First-principles data

ZrCuSiAs-type LaZnAsO (P4/nmm), gap: G0W0, wavelength: 808, thickness: 500 by r²SCAN with independent particles and G0W0's gap, at 808 nm -> refractive index at 808 nm (for photon energies below the direct gap) 2.99, birefringence at 808 nm (if below the direct band gap) 0.205
monoclinic Rb2KLuBr6 (Pc) by r²SCAN+rVV10 -> mean atomic volume 36.1 Å3/atom
trigonal Sb4As2Te3 (P-3m1) by r²SCAN+rVV10 -> mean atomic volume 28.8 Å3/atom
MnCrMoO6 (C2/m) by r2SCAN -> enthalpy of formation -2.17 eV atom⁻¹
cubic Cu4VSeCl6 (F-43m) by r²SCAN+U -> maximum on-site magnetic moment 2.48 μ_B, magnetic polarization J 0.04 T, modulus of the electron spin polarization P(EF) 97 %, energy by which FM order is favored over the best competing order 104 meV per magnetic atom
hexagonal AcPtGe (P-6m2) by r2SCAN -> enthalpy of formation -1.14 eV atom⁻¹
rhombohedral La2Ru3Ga (R-3m) by PBEsol -> enthalpy of formation -0.28 eV atom⁻¹
tetragonal CaLa4Sb4Te (I4/mmm) by r2SCAN -> theoretical density 5.75 g/cm^3, formation energy ΔEcp relative to the most competing phases 16 meV per atom, E_coh 4.62 eV atom⁻¹, electronic density of states at the Fermi level N(EF) 0.023 per eV per atom
hexagonal ZrNi3Au2 (P63mc), spin polarisation off by r2SCAN -> bulk modulus B0 190 GPa
tetragonal LaCoIn5 (P4/mmm) by r2SCAN -> bulk modulus B0 70 GPa
phenacite-type Ge3N4 by HSE06 -> net magnetic moment μ 0.00 Bohr magnetons per atom
monoclinic AgNiF4 (P2/m) by r²SCAN+U -> enthalpy of formation -1.76 eV atom⁻¹
cubic Mn3Co3Si2 (Im-3m) by PBE -> computed E_gap 0.00 eV
orthorhombic UMoO5 (P2221) by r²SCAN+rVV10 -> mean atomic volume 13.8 Å3/atom [experiment: UMoO5 (Pcca): volume = 13.80 Å³/atom (293 K, diffraction)]
BeGaReO6 (P1) by r²SCAN+rVV10 -> theoretical density 4.70 g/cm^3, E_coh 5.60 eV atom⁻¹
orthorhombic Lu3GaGe (Pmc21) by r2SCAN -> net magnetic moment μ 0.00 Bohr magnetons per atom